MACE-MPA-0 (machine-learned potential) run on CaNiPN (space group P4/nmm) finished: shear modulus (Hill average) = 67.11 GPa, Young's modulus (Hill average) = 168.5 GPa, elastic constant C11 = 181.1 GPa, elastic constant C12 = 45.66 GPa, elastic constant C13 = 90.27 GPa, elastic constant C33 = 257.4 GPa
r²SCAN run on O6SbTeTl (space group P312), (0001) plane strained biaxially by -2% finished: lattice constant a = 5.156 Å, lattice constant c = 6.400 Å, density = 6.197 g/cm³, mean distance to the nearest neighbour = 2.040 Å, shortest distance from Te to its first shell of neighbours = 1.930 Å, longest distance from Te to its first shell of neighbours = 1.930 Å
PBEsol run on Br2ClCu2HgI (space group P1) finished: volume = 27.4 Å³/atom
GFN1-xTB (tight binding) run on AsB4N3 (space group P-43m) finished: energy of mixing from BN and BAs in the F-43m structure = 572.0 meV/atom
HSEsol run on ordered Hf0.5Zr0.5TaN (space group Imma) finished: volume = 14.0 Å³/atom
SevenNet-0 (machine-learned potential) run on ordered Zn0.25Hg0.75Te (space group R3m) finished: formation energy = -0.25 eV/atom
HSE06 run on BrNaO6Ra2 (space group Fm-3m) finished: calculated smallest direct gap = 2.859 eV
HISS run on Mo4S5Se3 (space group P3m1) finished: calculated band gap = 0.60 eV
LDA run on BeTe2Zn (space group R3m), (0001) plane strained biaxially by +4.5%, remaining dimensions unchanged finished: energy relative to the unstrained cell = 39.17 meV/atom, mean in-plane stress, positive in tension = 5.269 GPa
PBEsol run on Cd2Hg2ZnS5 (space group R3m), -0.75% biaxial strain in the (0001) plane finished: energy relative to the unstrained cell = 0.820 meV/atom, mean in-plane stress, positive in tension = -0.737 GPa
r²SCAN run on ordered Mg0.5Zn0.5Cl (space group C2/m) (remark: doubtful: it relaxed to a cell whose proportions differ from the given one's by over 8%) finished: volume = 26.6 Å³/atom
r²SCAN run on Cu2MgS2Se2Sn (space group C2) finished: volume = 22.2 Å³/atom
PBEsol run on IrPSb (space group P2_1/c), (001) plane strained biaxially by +3%, remaining dimensions unchanged (remark: without LO-TO splitting) finished: highest zone-center phonon frequency = 427 cm-1
vdW-DF run on MnNiAl (space group P4/nmm) finished: density of states within about 0.2 eV of the Fermi level = 0.821 states/eV per atom
PBEsol run on AlCsTe2 (space group C2) finished: lowest optical phonon at the zone centre (negative if imaginary) = 19.84 cm⁻¹, mean electronic relative permittivity = 4.310, long-wavelength refractive index (mean over directions) = 2.076
HSE06 run on Mn2CoGa (space group F-43m), +3.6% biaxial strain in the (001) plane finished: density of states within about 0.2 eV of the Fermi level = 0.259 states/eV per atom, spin polarisation near the Fermi level = -5.45 %, largest spin moment on one atom = 4.216 μB, energy relative to the unstrained cell = -7.562 meV/atom, mean in-plane stress, positive in tension = 1.031 GPa
r²SCAN run on Cu2Si (space group P-62m) finished: density = 7.133 g/cm³, mean distance to the nearest neighbour = 2.468 Å, lattice constant a = 6.890 Å, lattice constant c = 2.636 Å, mean distance from the Cu site to its first shell of neighbours = 2.560 Å
MACE-MPA-0 (machine-learned potential) run on AgAl7 (space group P2/m) finished: formation energy = 0.00 eV/atom
PBEsol run on Z-phase CrNNb, shear strain of +1.5% between the [100] and [001] directions (remark: without LO-TO splitting) finished: highest zone-center phonon frequency = 583 cm-1
PBEsol run on At3CaNa (space group P6_3/mmc), under 3 GPa pressure finished: calculated band gap = 1.34 eV
PET-OMat-S (machine-learned potential) run on Ni2Si2Y (space group I4/mmm) finished: volume = 14.9 Å³/atom; vs observed: volume = 14.97 Å³/atom (diffraction)
r²SCAN+rVV10 run on Co2GeLi (space group Fm-3m) finished: density of states within about 0.2 eV of the Fermi level = 0.401 states/eV per atom, mean Fermi velocity = 5.221 10⁵ m/s, Drude plasma energy (mean over directions) = 5.399 eV, resistivity times mean free path, ρλ (mean over directions) = 9.569 10⁻¹⁶ Ω m²
r²SCAN run on TiPt4Al (space group Cmmm), +3% biaxial strain in the (001) plane, other dimensions held finished: density of states within about 0.2 eV of the Fermi level = 0.417 states/eV per atom, energy relative to the unstrained cell = 34.16 meV/atom, mean in-plane stress, positive in tension = 11.03 GPa
HSE06 run on ordered Sn0.5Si0.5C3 (space group P3m1) finished: calculated band gap = 0.00 eV